Simulation summary

r²SCAN+rVV10 predicts that a (110) thin film of LiIrGa2 (roughly 8 angstroms thick) has a calculated band gap of 0.00 eV.
r²SCANh gives orthorhombic Y2Sc3In3N8 (Pmm2, no. 25) a calculated band gap of 2.12 eV.
DFT-PBEsol predicts that cubic ordered CaTe0.25Se0.75 (Pm-3m, no. 221) has a calculated band gap of 1.71 eV.
DFT (LDA) gives a free-standing 2D crystal of rhombohedral ZnCl2 (R-3m, no. 166) (1 ML) a calculated band gap of 4.32 eV.
HSE06@PBE gives a sheet of InGaSSe (P3m1) (2 layers) a calculated band gap of 2.09 eV.
DFT-PBE predicts that the rhombohedral CoAg (10-10) surface (R-3m, no. 166) (d_slab = 5.5 Å) has a calculated band gap of 0.00 eV.
HSE06@PBE gives the cubic ZrOS (0 0 1) surface (P2_13, no. 198) (d_slab = 5.7 Å) a calculated band gap of 3.50 eV.
DFT-PBE predicts that CoPdSi2 (P21) has a calculated band gap of 0.00 eV.
DFT-PBE predicts that a free-standing 2D crystal of monoclinic ordered GeS0.5Se0.5 (P2_1/m, no. 11) (1 ML) has a calculated band gap of 1.29 eV. When bulk GeS0.5Se0.5 (alloy, Pnma) is measured, the band gap is 1.28 eV (optical absorption).
DFT-PBE gives the monoclinic ordered ReSi0.5Ge0.5 (1 0 0) surface (P2_1, no. 4) (d_slab = 14.6 Å) a calculated band gap of 0.00 eV.
DFT-PBE gives orthorhombic Ga2BAs3 (Imm2, no. 44) a calculated band gap of 0.47 eV.
HSE06@PBE gives the beta-Ge3N4 (0001) surface (P6_3/m, no. 176) (d_slab = 6.2 Å) a calculated band gap of 2.31 eV.